monoclinic Li6Rb5B11O22 (space group C2) | r²SCAN+D3 | volume: 12.2 Å³ per atom [expt.: volume 12.34 Å³/atom (153 K, diffraction)]
C14 Cr2Ti (space group P63/mmc) | optB86b-vdW | volume: 13.2 Å³ per atom [expt.: volume 14.05 Å³/atom (diffraction)]
LiCuVO4 (space group Imma) | revPBE+D3 | volume: 10.2 Å³ per atom [expt.: volume 10.29 Å³/atom (diffraction)]
Al2Co3Si3O12 garnet | LAK | volume: 9.5 Å³ per atom [expt.: volume 9.40 Å³/atom (diffraction)]
orthorhombic Lu7CsSe11 (space group Cmce) | GGA-PBEsol | volume: 27.5 Å³ per atom [expt.: volume 28.19 Å³/atom (293 K, diffraction)]
monoclinic In2Na2SiS6 (space group Cc) | revPBE+D3 | volume: 23.7 Å³ per atom [expt.: volume 24.43 Å³/atom (293 K, diffraction)]
orthorhombic Ga2Ru (space group Fddd) | BLYP | volume: 15.3 Å³ per atom
KSi2P3 (space group C2/c) | rVV10 | volume: 22.9 Å³ per atom [expt.: volume 22.44 Å³/atom (296 K, diffraction)]
monoclinic Hg3Se2Br2 (space group C2/m) | B3LYP (remark: it relaxed far from the starting structure) | volume: 34.5 Å³ per atom [expt.: volume 28.79 Å³/atom (diffraction)]
cubic copper(I) nitride | r²SCAN-L | volume: 13.8 Å³ per atom [expt.: volume 13.87 Å³/atom (diffraction)]
tetragonal yttrium lithium fluoride | r²SCANh | volume: 11.8 Å³ per atom [expt.: volume 11.93 Å³/atom (diffraction)]
GdB6 (space group Pm-3m) | HSEsol | volume: 9.7 Å³ per atom [expt.: volume 9.93 Å³/atom (diffraction)]
B11 AgZr | r²SCANh | volume: 20.0 Å³ per atom [expt.: volume 19.85 Å³/atom (diffraction)]
spinel Sc2CdS4 | rev-vdW-DF2 | volume: 22.1 Å³ per atom
AuBe5-type ZrNi5 (space group F-43m) | BLYP | volume: 13.1 Å³ per atom
cubic Sn2Ir (space group Fm-3m) | r²SCANh | volume: 21.2 Å³ per atom [expt.: volume 21.22 Å³/atom (diffraction)]
monoclinic gold trichloride (space group P21/c) | HSE06+D3 | volume: 26.1 Å³ per atom [expt.: volume 26.81 Å³/atom (diffraction)]
Li2WO4 (space group R-3) | PBE+D3 | volume: 13.6 Å³ per atom [expt.: volume 13.61 Å³/atom (diffraction)]
Nd2Zr2O7 (space group Fd-3m) | r²SCAN+D3 | volume: 13.8 Å³ per atom [expt.: volume 13.86 Å³/atom (diffraction)]
rhombohedral rhenium(III) chloride (space group R-3m) | HSE (remark: it relaxed far from the starting structure) | volume: 31.3 Å³ per atom [expt.: volume 26.13 Å³/atom (diffraction)]
hexagonal AgGdGe (space group P-62m) | r²SCAN+D4 | volume: 20.9 Å³ per atom [expt.: volume 20.92 Å³/atom (diffraction)]
HgCl2 (space group Pnma) | HSE (remark: it relaxed far from the starting structure) | volume: 32.5 Å³ per atom [expt.: volume 27.37 Å³/atom (diffraction)]
α-calcium tetraborate | SCAN | volume: 9.8 Å³ per atom
pyrite-type RuS2 (space group Pa-3) | revPBE | volume: 15.2 Å³ per atom [expt.: volume 14.72 Å³/atom (diffraction)]